M2-phase VO2: calculated and measured properties

### Volume
| source | value | notes |
|---|---|---|
| r2SCAN+U | 9.88 Å³/atom | calculated |
| measured | 11.42 Å³/atom | diffraction |

### Band gap
| source | value | notes |
|---|---|---|
| r2SCAN+U | 0.45 eV | calculated |
| GW (G0W0@HSE06) | 1.75 eV | calculated |
| hybrid DFT (HSE06) | 1.87 eV | calculated |
| measured | 0.6 eV | give or take 0.1, in a phase that strain holds, at an unstated temperature, by infrared spectroscopy and ellipsometry, on a twinned crystal |

### Density
| source | value | notes |
|---|---|---|
| r2SCAN+U | 4.65 g/cm³ | calculated |
| measured | 4.05 g/cm³ | VO2(B) |